With GGA-PBE, we obtain for MnFe<sub>2</sub>Si [R-3m] (under biaxial strain of -0.75% in the (11-20) plane) (remark: doubtful) an electronic density of states near the Fermi level (within about 0.4 eV) of 0.733 states/eV per atom, a largest local spin magnetic moment μ<sub>spin</sub> of 2.533 μB, an E(ε) − E(0) of 1.875 meV/atom and an avg. in-plane stress (+ = tension) of -3.621 GPa.
With GGA-PBE, we obtain for NbNiAl2 [I-4m2] (+3% biaxial strain in the (001) plane) a lowest zone-center optical phonon frequency (negative if imaginary) of 117.7 cm⁻¹.
Calculations on BaCaTi<sub>2</sub>O<sub>6</sub> [P4/mmm] (in the unit cell of BaSrTi<sub>2</sub>O<sub>6</sub>) with GGA-PBEsol yield a computed band-gap energy of 1.75 eV.
Calculations on Hg<sub>3</sub>Ni<sub>3</sub>B<sub>4</sub>O<sub>12</sub> [R3] with PBE+U yield an a of 8.524 Å and a lattice parameter c of 13.13 Å.
Calculations on Li2TiF6 [P42/mnm] (-4.5% biaxial strain in the (001) plane) with GGA-PBEsol yield a lowest zone-center optical phonon frequency (negative if imaginary) of 37.57 cm⁻¹.
Calculations on RuNiGe<sub>2</sub> [P2<sub>1</sub>] (under biaxial strain of +1.5% in the (010) plane) with GGA-PBE yield an a of 4.827 Å, a b-axis lattice constant of 4.757 Å, a lattice parameter c of 4.884 Å, a volumetric mass density of 9.032 g/cm3, a ⟨d<sub>NN</sub>⟩ of 2.458 Å and a shortest Ru–X distance (X in the first shell) of 2.476 Å.
With optB88-vdW, we obtain for Se (selenium) [P3<sub>1</sub>21] (remark: without LO-TO splitting) a highest-frequency Γ mode without LO–TO splitting of 196 cm⁻¹. Measurements on it find a highest zone-centre phonon of 233 cm⁻¹ (trigonal, vibrational spectroscopy).
Calculations on ordered AlSe<sub>0.75</sub>S<sub>0.25</sub> [P3m1] (under biaxial strain of +1.6% in the (0001) plane) with MACE-MPA-0+D3(BJ) (machine-learned potential) yield an average volume per atom of 24.4 A^3/atom.
Calculations on Ba2AlTaO6 [P4/mmm] with SevenNet-l3i5 (machine-learned potential) yield a Voigt–Reuss–Hill shear modulus of 97.31 GPa, an aggregate Young's modulus Y (VRH) of 240.0 GPa, an elastic stiffness coefficient c<sub>11</sub> of 291.1 GPa, an elastic stiffness coefficient c<sub>12</sub> of 99.81 GPa, an elastic stiffness coefficient c<sub>13</sub> of 98.66 GPa and an elastic stiffness coefficient c<sub>33</sub> of 195.8 GPa.
Calculations on Pb<sub>2</sub>MgS<sub>2</sub>Se [P-3m1] ((0001) plane strained biaxially by +3%, remaining dimensions unchanged) with GGA-PBEsol yield a ⟨d<sub>NN</sub>⟩ of 2.889 Å, a shortest Pb–X distance (X in the first shell) of 3.003 Å and a longest Pb bond length in the first coordination shell of 3.048 Å.
Calculations on MgCoO<sub>2</sub> [Pmc2<sub>1</sub>] (under biaxial strain of -2.25% in the (001) plane) with GGA-PBEsol yield a largest local spin magnetic moment μ<sub>spin</sub> of 2.250 μB, an E(ε) − E(0) of 6.874 meV/atom and an avg. in-plane stress (+ = tension) of -4.146 GPa.
With LDA, we obtain for Te (tellurium) [Pm-3m] (under 2 GPa) an electronic density of states near the Fermi level (within about 0.2 eV) of 0.526 states/eV per atom and an average v<sub>F</sub> of 16.46 10⁵ m/s.
Calculations on orthorhombic sodium tantalum oxide [Pnma] (under 8 GPa) with HSE06@PBE yield a computed band-gap energy of 4.81 eV. Experiment gives NaTaO3 (orthorhombic, Pnma) at ambient pressure a band gap of 4.1 eV (direct).
Calculations on TiGeSi [C2/c] (-1% uniaxial strain along [001]) with GGA-PBE yield an a of 4.930 Å, a b-axis lattice constant of 8.485 Å, a lattice parameter c of 4.946 Å, a volumetric mass density of 5.455 g/cm3, a ⟨d<sub>NN</sub>⟩ of 2.570 Å and a shortest Ti–X distance (X in the first shell) of 2.577 Å.
With PBE+D3(BJ), we obtain for NbWS<sub>4</sub> [P-6m2] (under biaxial strain of +1.5% in the (0001) plane) an electronic density of states near the Fermi level (within about 0.2 eV) of 0.441 states/eV per atom, an E(ε) − E(0) of 6.300 meV/atom and an avg. in-plane stress (+ = tension) of 3.896 GPa.
Calculations on Cd2Sn2GeO8 [C2/m] with GGA-PBEsol yield an electron effective mass m* of 0.19 m₀.
Calculations on AlIn<sub>2</sub>GaAs<sub>4</sub> [P-42m] with r²SCAN yield a lowest zone-center optical phonon frequency (negative if imaginary) of 56.10 cm⁻¹.
With GGA-PBE, we obtain for Ti3VO8 [Immm] (+1% uniaxial strain along [010]) a largest local spin magnetic moment μ<sub>spin</sub> of 0.875 μB, an E(ε) − E(0) of 1.090 meV/atom and an applied uniaxial stress (σ > 0 for tension) of 3.668 GPa.
Calculations on LaLuF<sub>6</sub> [P2/m] with SevenNet-l3i5 (machine-learned potential) yield a Voigt–Reuss–Hill shear modulus of 31.49 GPa, an aggregate Young's modulus Y (VRH) of 83.57 GPa, a Poisson's ratio (Voigt–Reuss–Hill average) of 0.327, a v<sub>L</sub> (polycrystal) of 4.683 km s⁻¹, a polycrystalline transverse sound velocity of 2.373 km s⁻¹ and a Debye temperature from elastic constants of 315.1 K.
Calculations on spinel magnesium gallate (under biaxial strain of -2% in the (001) plane) with GGA-PBE (remark: doubtful) yield a hole effective mass (harmonic mean over directions) of 1.473 m₀.
With GGA-PBE, we obtain for MoCrSi<sub>2</sub> [P2<sub>1</sub>] (under biaxial strain of -0.8% in the (001) plane) (remark: doubtful) a largest local spin magnetic moment μ<sub>spin</sub> of 1.432 μB.
With PBE+U, we obtain for Sr<sub>3</sub>MgCoO<sub>6</sub> [R-3c] (spin-unpolarized) (remark: doubtful: it includes the strain energy of another functional's geometry) an energy relative to the ferromagnetically initialized state of -895.4 meV per Co atom.
With MACE-MPA-0 (machine-learned potential), we obtain for NbMo [R-3m] an average volume per atom of 16.8 A^3/atom.
Calculations on ordered Sn<sub>0.5</sub>Ge<sub>0.5</sub> [Imm2] with r²SCAN yield an average volume per atom of 28.9 A^3/atom.